{"formula": "AlAsSSe3", "sg": "P1", "xc": "r²SCAN+D3(BJ)", "theoretical band gap [eV]": 1.3}
{"formula": "Ga5Al2As3Sb4", "sg": "No. 160", "xc": "PET-OMat-S (machine-learned potential)", "shear modulus (Hill average) [GPa]": 31.06, "Young's modulus (Hill average) [GPa]": 77.45, "elastic constant C11 [GPa]": 96.00, "elastic constant C12 [GPa]": 30.50, "elastic constant C13 [GPa]": 25.01, "elastic constant C33 [GPa]": 106.0}
{"formula": "CrNi4Au3", "sg": "No. 139", "xc": "PET-OMat-S (machine-learned potential)", "bulk modulus [GPa]": 124}
{"formula": "tetragonal scheelite BVO", "case": "+0.8% biaxial strain parallel to (001)", "xc": "r²SCAN+SOC", "electron effective mass [m_e]": 1.21}
{"formula": "MnFe8Pd2Ni", "sg": "No. 25", "case": "+2.4% [001] uniaxial strain", "xc": "PBEsol", "remark": "doubtful", "longest distance from Pd to its first shell of neighbours [Å]": 2.641, "mean transverse strain [%]": -0.813}
{"formula": "Cd2HfZrN4", "sg": "P2/m", "xc": "HSE06", "elastic Debye temperature [K]": 411.3}
{"formula": "LaMnSiN", "sg": "No. 129", "case": "ferromagnetically ordered", "xc": "HSE12", "density of states within about 0.4 eV of the Fermi level [states/eV per atom]": 0.290, "spin polarisation near the Fermi level [%]": -5.87, "largest spin moment on one atom [μB]": 3.382}
{"formula": "Fe7Sn", "sg": "No. 139", "xc": "r²SCAN", "density of states within about 0.2 eV of the Fermi level [states/eV per atom]": 0.507, "spin polarisation near the Fermi level [%]": -34.39, "largest spin moment on one atom [μB]": 2.766}
{"formula": "C4H10F4GeS2", "sg": "No. 14", "case": "P = 1.5 GPa", "xc": "PBEsol+D3(BJ)", "theoretical band gap [eV]": 4.5}
{"formula": "InGaAl2BP5", "sg": "No. 8", "xc": "r²SCAN", "volume [Å³/atom]": 19}
{"formula": "Cu2CdSiS4", "sg": "Pmn21", "case": "at 2.5 GPa", "xc": "PBEsol", "volume [Å³/atom]": 18, "lab value": "Cu2CdSiS4 (Pmn21) at ambient pressure: volume = 19.24 Å³/atom (diffraction)"}
{"formula": "FeIr2Al4", "sg": "No. 123", "xc": "r²SCAN", "density [g/cm³]": 9.141, "mean distance to the nearest neighbour [Å]": 2.503, "lattice constant a [Å]": 5.836, "lattice constant c [Å]": 5.848}
{"formula": "Mg2RuFeO6", "sg": "R3", "case": "R3 order with 100% unlike pairs", "xc": "r²SCAN", "remark": "doubtful: the run may have ended in a false, metastable or unconverged electronic or spin state", "lattice constant a [Å]": 5.026, "lattice constant c [Å]": 13.46, "density [g/cm³]": 5.102, "mean distance to the nearest neighbour [Å]": 1.932}
{"formula": "SrAg3Ga", "sg": "No. 107", "xc": "GAM", "volume [Å³/atom]": 26}
{"formula": "LiCrS2", "sg": "No. 12", "xc": "HSE06", "theoretical band gap [eV]": 2.1}
{"formula": "Cd5HgS3Te3", "sg": "No. 8", "xc": "r²SCAN", "electron effective mass [m_e]": 0.10}